In the lab, Sn3N4 (Fd-3m) shows an ionisation energy of 5.9 eV (film). β-tin nitride(0001) in P6<sub>3</sub>/m (6.9 Å thin film) was studied in GGA-PBE, where its ionization energy equals 5.80 eV.
Within GGA-PBE, the (100) surface of In5AsSb4 in I-4m2 (7.0 Å film) is found to have a mean nearest-neighbour (NN) spacing of 2.815 Å, a height difference between the highest and lowest nuclei in the film of 5.263 Å and a closest atom–atom distance of 2.678 Å.
tetragonal C3 Hf1 Ta2 in I4/mmm was studied in GGA-PBEsol, where its elastic stiffness constant C<sub>33</sub> equals 715.3 GPa, its elastic stiffness constant C<sub>44</sub> equals 188.3 GPa and its polycrystalline Poisson's ratio ν (Hill average) equals 0.213.
A neutral rhodium-on-germanium antisite defect (Rh<sub>Ge</sub>) in B31 rhodium germanide (32 atoms per supercell) was studied in r²SCAN, where its density of states within about 0.4 eV of the Fermi energy equals 0.478 states/eV per atom.
trigonal C1 N2 Ti3(10-10) in P-3m1 (7.9 Å thin film) was studied in GGA-PBEsol (remark: doubtful: it includes the strain energy of another functional's geometry), where its γ<sub>surf</sub> equals 3.29 J/m2.
Within GGA-PBE, the (010) surface of BaSeO3 in P21/m (5.6 Å film) (remark: doubtful: it includes the strain energy of another functional's geometry) is found to have a γ<sub>surf</sub> of 0.38 J/m2.
Within GGA-PBEsol, orthorhombic Cr1 Ge2 Se3 in Immm is found to have an average volume per atom of 20.2 Å³ per atom.
Within AM05, a neutral titanium vacancy (V<sub>Ti</sub>) in rhombohedral B1 Hf1 N1 Ti1 in R3m (28-atom supercell, referenced to the pure elements) (remark: doubtful: it includes the strain energy of another functional's geometry) is found to have a ΔE<sub>f</sub> of 4.65 eV.
Within PET-OMat-S (machine-learned potential), a neutral phosphorus vacancy (V<sub>P</sub>) in a sheet of NiPS<sub>3</sub> (nickel phosphorus trisulfide) (30-atom supercell, referenced to the pure elements) is found to have a ΔE<sub>f</sub> of 0.88 eV.
Within GGA-PBE, the (100) surface of Sc5InN6 in C2/m (20.5 Å film) is found to have a CBM depth below vacuum of 3.56 eV.
Nb<sub>2</sub>SC MAX phase was studied in GGA-PBE (remark: doubtful: it includes the strain energy of another functional's geometry), where its E<sub>form</sub> equals -0.87 eV/atom.
Within MACE-MPA-0 (machine-learned potential), Sb substituting for P in filled skutterudite LaOs4P12 in Im-3 (1 in 24) is found to have a ΔE<sub>sub</sub> of 1.60 eV.
A sheet of BAs in P63/mmc (2 layers) was studied in HSE03, where its ionization energy equals 5.18 eV.
The (001) surface of Sc2AlN3 in Immm (9.2 Å film) was studied in PET-OMat-S (machine-learned potential), where its γ<sub>surf</sub> equals 2.43 J/m2.
monoclinic Bi4 Cl3 I1 S4 in Pm was studied in PBE+D3(BJ), where its average volume per atom equals 26.5 Å³ per atom.
A two-dimensional (2D) nanosheet of rhombohedral Ga1 In1 Se2 in R3m (layer count 2) was studied in PBE+D3(BJ), where its mean nearest-neighbour (NN) spacing equals 2.574 Å, its vertical height h between the lowest and highest atoms equals 13.26 Å and its mean interlayer distance equals 8.137 Å.
tetragonal Al1 Ga1 La2 O6(100) in I4/m (10.8 Å thin film) was studied in revPBE+D3(BJ), where its CBM depth below vacuum equals 2.65 eV.
Within WC, a two-dimensional (2D) nanosheet of NbS<sub>2</sub> (niobium disulfide) is found to have a vacuum work function of 6.17 eV.
Neutral interstitial cobalt (Co<sub>i</sub>) in rhombohedral Co1 Ni1 Si4 in R-3m (24-atom supercell, referenced to the pure elements) was studied in RPBE (remark: doubtful: it includes the strain energy of another functional's geometry), where its ΔE<sub>f</sub> equals 0.49 eV.
trigonal As2 Be2 Mg1(11-20) in P-3m1 (7.5 Å thin film) was studied in r²SCAN, where its mean nearest-neighbour (NN) spacing equals 2.318 Å, its height difference between the highest and lowest nuclei in the film equals 5.997 Å and its closest atom–atom distance equals 2.202 Å.
Within GGA-PBEsol, Th2Cu in I4/mcm is found to have a density of states within about 0.2 eV of the Fermi energy of 1.113 states/eV per atom, a G<sub>Hill</sub> of 33.70 GPa, an isotropic Young's modulus in the Voigt–Reuss–Hill (VRH) scheme of 88.97 GPa, an elastic stiffness constant C<sub>11</sub> of 132.2 GPa, an elastic stiffness constant C<sub>12</sub> of 66.92 GPa and an elastic stiffness constant C<sub>13</sub> of 57.63 GPa.
Within GGA-PBE, rhombohedral C2 Hf1 Si1(11-20) in R3m (9.8 Å thin film) is found to have a CBM depth below vacuum of 2.88 eV.
orthorhombic Ge3 Si2 Sn1 in Imm2 was studied in GLLB-SC, where its calculated direct band gap equals 0.830 eV.
A neutral H interstitial in MgCdZnS3 in P3m1 (24-atom cell, from the pure elements) was studied in PET-OMat-S (machine-learned potential), where its ΔE<sub>f</sub> equals 1.57 eV.
Within GGA-PBEsol, a neutral B-on-As antisite (site 2 of 2) in B5N3As2 in R3m (40-atom cell) is found to have a density of states within about 0.4 eV of the Fermi energy of 0.057 states/eV per atom.
The (110) surface of zinc-blende BP in F-43m (4.8 Å film) was studied in HSE, where its vacuum work function equals 6.37 eV.
Within DFT-LDA, nitrogen on the oxygen site (N<sub>O</sub>) (next to 1 Sb) in monoclinic Bi1 Cs2 O4 Sb1 in C2 (12.5% N-doped) (remark: doubtful: it relaxed to a cell whose proportions differ from the given one's by over 8%) is found to have a total spin moment per cell of 1 μ_B and a maximum site-projected spin moment of 0.426 μ_B.
Indium on the tin site (In<sub>Sn</sub>) (site 2 of 2) in rhombohedral Cd1 O6 Sn2 Zn1 in R3 (1 out of 8) was studied in PBE+D3, where its calculated largest eigenvalue gap in the neighborhood of the Fermi level equals 0.969 eV and its calculated energy separation between the highest filled and lowest empty states equals 0.000 eV.
Nitrogen on the oxygen site (N<sub>O</sub>) (next to 1 Cd and 3 Mg) in triclinic Cd1 Mg1 O3 Zn1 in P1 (1 out of 12) was studied in GGA-PBE (remark: doubtful: it includes the strain energy of another functional's geometry), where its ΔE<sub>sub</sub> equals 5.10 eV.
Within revPBE, trigonal Bi2 In3 Sb1 in P3m1 is found to have a density of states within about 0.4 eV of the Fermi energy of 0.115 states/eV per atom, a G<sub>Hill</sub> of 15.19 GPa, an isotropic Young's modulus in the Voigt–Reuss–Hill (VRH) scheme of 39.05 GPa, an elastic stiffness constant C<sub>11</sub> of 53.39 GPa, an elastic stiffness constant C<sub>12</sub> of 20.34 GPa and an elastic stiffness constant C<sub>13</sub> of 17.24 GPa.
A neutral Ga vacancy (site 2 of 2) in GaAlP2 in P1 (32-atom cell, from the pure elements) was studied in DFT-LDA (remark: doubtful: it includes the strain energy of another functional's geometry), where its ΔE<sub>f</sub> equals 4.74 eV.
Within PBE0@PBE, a neutral Ge-on-Si antisite (site 1 of 2) in GeSi3O8 in Cmmm (24-atom cell) is found to have a calculated largest eigenvalue gap in the neighborhood of the Fermi level of 6.569 eV and a calculated energy separation between the highest filled and lowest empty states of 6.569 eV.